TiTe2 (P63mc)
functional: DFT-LDA
mean atomic volume: 25.2 Å³/atom
measured: TiTe2 (P-3m1): volume = 26.76 Å³/atom (diffraction)

Ba₃MgO (Pm3̄m, No. 221)
functional: SevenNet-l3i5 (machine-learned potential)
remark: without LO-TO splitting
ω_max(Γ): 99 cm^-1

Nb₂Rh (I4/mcm, No. 140)
functional: DFT-LDA
near-Fermi-level density of states (DOS, window half-width ≈ 0.2 eV): 0.841 states/eV per atom

VZnBr4 (C2/m), on the lattice of VCdBr4
functional: rVV10
remark: without LO-TO splitting
ω_max(Γ): 215 cm^-1

Cd3Zn3S2Te4 (P3m1)
functional: r2SCAN meta-GGA
E_form: -0.60 eV per atom

CsGeAs (P3m1, No. 156)
functional: SCAN+rVV10
mean atomic volume: 30.8 Å³/atom

RhPt₃ (I4/mmm, No. 139)
functional: r2SCAN meta-GGA
in-plane ρλ product: 3.657 10⁻¹⁶ Ω m²
ρ_0λ along c: 4.170 10⁻¹⁶ Ω m²

CaCd2P2 (P-3m1)
functional: r2SCAN meta-GGA
mean atomic volume: 22.5 Å³/atom
measured: volume = 22.28 Å³/atom (diffraction)

ZrCu₂SiGe (Cmcm, No. 63)
functional: r2SCAN meta-GGA
mean atomic volume: 14.8 Å³/atom

In₂Si₂O₇ (C2/m, No. 12)
functional: GW (G₀W₀@r²SCAN)
calculated bandgap: 5.29 eV

Zr₆Ta₃Ir₂Rh (Cmmm, No. 65)
functional: SG4
mean atomic volume: 18.5 Å³/atom

CuH₂N (P4̄2₁m, No. 113)
functional: DFT-LDA
remark: doubtful: it relaxed to a cell whose proportions differ from the given one's by over 8%
E_form: -0.11 eV per atom